DFT results

1. monoclinic Mg3TeSe2 in Cc: HSE06 calculated band gap 3.2 eV
2. rhombohedral La4Ir2Te in R-3m: r2SCAN+D4 shear modulus 21 GPa, Young's modulus 54 GPa
3. tetragonal ZnCN2 in I-42d: an optimally tuned hybrid with spin-orbit coupling calculated band gap 6.0 eV; vs experiment: band gap 4.32 eV (indirect gap)
4. orthorhombic SrNb2O4 in Pmmn, no spin: r²SCAN volume 13 Å³/atom